Na5B2P3O13 (P21, no. 4) by r²SCAN shifted to the HSE06 gap -> refractive index at long wavelengths 1.53, electronic permittivity 2.33, refractive index at 589 nm 1.53, birefringence at long wavelengths 0.015, birefringence at 589 nm 0.015, Abbe number 86
epsilon-InSe (P-6m2) by r²SCAN+rVV10 shifted to the HSE06 gap -> refractive index at long wavelengths 2.75, electronic permittivity 7.58, refractive index at 589 nm 3.00, birefringence at long wavelengths 0.182, birefringence at 589 nm 0.102, onset of direct absorption at 1 per μm 1.25 eV [experimental value: InSe (R3m): electronic permittivity 7.4 (in the basal plane)]
CdCa4F10 (R-3m, no. 166) by r²SCAN shifted to the HSE06 gap -> refractive index at long wavelengths 1.49, electronic permittivity 2.21, refractive index at 589 nm 1.50, birefringence at long wavelengths 0.001, birefringence at 589 nm 0.001, Abbe number 94
NbCs2I5Br (I4mm, no. 107) by r²SCAN+rVV10 shifted to the HSE06 gap -> refractive index at long wavelengths 2.16, electronic permittivity 4.66, refractive index at 589 nm 2.48, birefringence at long wavelengths 0.093, birefringence at 589 nm 0.379, onset of direct absorption at 1 per μm 2.08 eV
potassium hypochromate (Fmm2, no. 42) by r²SCAN+U shifted to the HSE06 gap -> refractive index at long wavelengths 1.72, electronic permittivity 2.97, refractive index at 589 nm 1.76, birefringence at long wavelengths 0.036, birefringence at 589 nm 0.040, onset of direct absorption at 1 per μm 4.10 eV
RbTl2PaCl8 (P2/m) by r²SCAN+rVV10 shifted to the HSE06 gap -> refractive index at long wavelengths 1.85, electronic permittivity 3.41, refractive index at 589 nm 1.92, birefringence at long wavelengths 0.082, birefringence at 589 nm 0.105, onset of direct absorption at 1 per μm 2.73 eV
C4H2F2N2O3 (P212121) by r²SCAN+rVV10 shifted to the HSE06 gap -> refractive index at long wavelengths 1.64, electronic permittivity 2.67, refractive index at 589 nm 1.66, birefringence at long wavelengths 0.174, birefringence at 589 nm 0.189, Abbe number 37
KGd(SeO4)2 (P-3m1) by r²SCAN shifted to the HSE06 gap -> refractive index at long wavelengths 1.63, electronic permittivity 2.65, refractive index at 589 nm 1.65, birefringence at long wavelengths 0.036, birefringence at 589 nm 0.037, Abbe number 51
CsGaUS4 (P21/m) by r²SCAN+rVV10 shifted to the HSE06 gap -> refractive index at long wavelengths 2.26, electronic permittivity 5.11, refractive index at 589 nm 2.41, birefringence at long wavelengths 0.121, birefringence at 589 nm 0.216, onset of direct absorption at 1 per μm 2.34 eV
Tc2RaO8 (C2/m, no. 12) by r²SCAN shifted to the HSE06 gap -> refractive index at long wavelengths 2.01, electronic permittivity 4.03, refractive index at 589 nm 2.07, birefringence at long wavelengths 0.047, birefringence at 589 nm 0.053, Abbe number 22
AuAgF5 (C2/c, no. 15) by r²SCAN+rVV10 shifted to the HSE06 gap -> refractive index at long wavelengths 2.10, electronic permittivity 4.43, refractive index at 589 nm 2.42, birefringence at long wavelengths 0.792, birefringence at 589 nm 1.333, onset of direct absorption at 1 per μm 2.62 eV
FeLiGeO4 (Imma, no. 74) by r²SCAN+U shifted to the HSE06 gap -> refractive index at long wavelengths 1.94, electronic permittivity 3.76, refractive index at 589 nm 1.99, birefringence at long wavelengths 0.047, birefringence at 589 nm 0.063, Abbe number 24
rutile hafnium oxide by r²SCAN shifted to the HSE06 gap -> refractive index at long wavelengths 2.02, electronic permittivity 4.07, refractive index at 589 nm 2.05, birefringence at long wavelengths 0.104, birefringence at 589 nm 0.109, Abbe number 44 [experimental value: HfO2 (phase not stated): refractive index 1.95 (infrared), electronic permittivity 4 (refractive index squared)]
FeCo2F8 (Fmm2, no. 42) by r²SCAN+U shifted to the HSE06 gap -> refractive index at long wavelengths 1.72, electronic permittivity 2.97, refractive index at 589 nm 1.81, birefringence at long wavelengths 0.076, birefringence at 589 nm 0.122, onset of direct absorption at 1 per μm 2.06 eV
PuCrIn2O8 (Cmmm, no. 65) by r²SCAN shifted to the HSE06 gap -> refractive index at long wavelengths 2.43, electronic permittivity 5.90, refractive index at 589 nm 2.70, birefringence at long wavelengths 0.503, birefringence at 589 nm 0.827, onset of direct absorption at 1 per μm 2.01 eV
Sn2Bi2Te5 (P-3m1, no. 164) by r²SCAN+rVV10 shifted to the HSE06 gap -> refractive index at long wavelengths 5.79, electronic permittivity 33.5, refractive index at 589 nm 4.87, birefringence at long wavelengths 0.284, birefringence at 589 nm 0.512, onset of direct absorption at 1 per μm 0.79 eV
InN2H6F3 (C2/m, no. 12) by r²SCAN+rVV10 shifted to the HSE06 gap -> refractive index at long wavelengths 1.50, electronic permittivity 2.25, refractive index at 589 nm 1.51, birefringence at long wavelengths 0.017, birefringence at 589 nm 0.019, Abbe number 73
K3Cu3Ta2Se8 (C2/c) by r²SCAN+rVV10 shifted to the HSE06 gap -> refractive index at long wavelengths 2.37, electronic permittivity 5.61, refractive index at 589 nm 2.57, birefringence at long wavelengths 0.160, birefringence at 589 nm 0.201, Abbe number 7.7
C12H8BrCuN2 (P-1, no. 2) by r²SCAN+rVV10 shifted to the HSE06 gap -> refractive index at long wavelengths 1.96, electronic permittivity 3.84, refractive index at 589 nm 2.13, birefringence at long wavelengths 0.563, birefringence at 589 nm 0.692, onset of direct absorption at 1 per μm 2.22 eV
C16H13Cl2FN2OS (P-1, no. 2) by r²SCAN+rVV10 shifted to the HSE06 gap -> refractive index at long wavelengths 1.84, electronic permittivity 3.39, refractive index at 589 nm 1.93, birefringence at long wavelengths 0.413, birefringence at 589 nm 0.552, Abbe number 9.8
double perovskite strontium copper tungstate by r²SCAN shifted to the HSE06 gap -> refractive index at long wavelengths 2.10, electronic permittivity 4.39, refractive index at 589 nm 2.15, birefringence at long wavelengths 0.159, birefringence at 589 nm 0.197, Abbe number 25
Cs2TiO(P2O7) (Pnma) by r²SCAN shifted to the HSE06 gap -> refractive index at long wavelengths 1.61, electronic permittivity 2.59, refractive index at 589 nm 1.63, birefringence at long wavelengths 0.073, birefringence at 589 nm 0.077, Abbe number 55
NbInEuBaO6 (F-43m, no. 216) by r²SCAN shifted to the HSE06 gap -> refractive index at long wavelengths 2.07, electronic permittivity 4.28, refractive index at 589 nm 2.15, Abbe number 11, onset of direct absorption at 1 per μm 2.87 eV, calculated onset above band gap 0.03 eV
ThS3 (Cmcm) by r²SCAN+rVV10 shifted to the HSE06 gap -> refractive index at long wavelengths 2.39, electronic permittivity 5.72, refractive index at 589 nm 2.51, birefringence at long wavelengths 0.224, birefringence at 589 nm 0.249, onset of direct absorption at 1 per μm 3.23 eV
Bi3YS6 (P21/m, no. 11) by r²SCAN shifted to the HSE06 gap + SOC -> refractive index at long wavelengths 3.25, electronic permittivity 10.5, refractive index at 589 nm 4.01, birefringence at long wavelengths 0.029, birefringence at 589 nm 0.086, onset of direct absorption at 1 per μm 1.51 eV
SnTl2ClF5 (I4mm, no. 107) by r²SCAN+rVV10 shifted to the HSE06 gap -> refractive index at long wavelengths 1.77, electronic permittivity 3.14, refractive index at 589 nm 1.81, birefringence at long wavelengths 0.002, birefringence at 589 nm 0.002, Abbe number 34
PaAgCsTe3 (P21/m, no. 11) by r²SCAN+rVV10 shifted to the HSE06 gap -> refractive index at long wavelengths 2.53, electronic permittivity 6.42, refractive index at 589 nm 2.77, birefringence at long wavelengths 0.223, birefringence at 589 nm 0.347, onset of direct absorption at 1 per μm 1.69 eV
strontium arsenate (R-3m, no. 166) by r²SCAN shifted to the HSE06 gap -> refractive index at long wavelengths 1.76, electronic permittivity 3.10, refractive index at 589 nm 1.78, birefringence at long wavelengths 0.010, birefringence at 589 nm 0.010, Abbe number 58
potassium hydrogen oxalate (P21/c, no. 14) by r²SCAN+rVV10 shifted to the HSE06 gap -> refractive index at long wavelengths 1.57, electronic permittivity 2.46, refractive index at 589 nm 1.58, birefringence at long wavelengths 0.276, birefringence at 589 nm 0.293, Abbe number 53
Fr2GeTe3O12 (R-3m, no. 166) by r²SCAN shifted to the HSE06 gap -> refractive index at long wavelengths 1.93, electronic permittivity 3.74, refractive index at 589 nm 1.99, birefringence at long wavelengths 0.040, birefringence at 589 nm 0.040, onset of direct absorption at 1 per μm 2.97 eV
lead bromochloride (Pnma, no. 62) by r²SCAN shifted to the HSE06 gap + SOC -> refractive index at long wavelengths 2.38, electronic permittivity 5.65, refractive index at 589 nm 2.52, birefringence at long wavelengths 0.042, birefringence at 589 nm 0.052, Abbe number 13
KNaAmTaO5 (P4/nmm) by r²SCAN shifted to the HSE06 gap -> refractive index at long wavelengths 1.81, electronic permittivity 3.28, refractive index at 589 nm 1.84, birefringence at long wavelengths 0.019, birefringence at 589 nm 0.024, Abbe number 48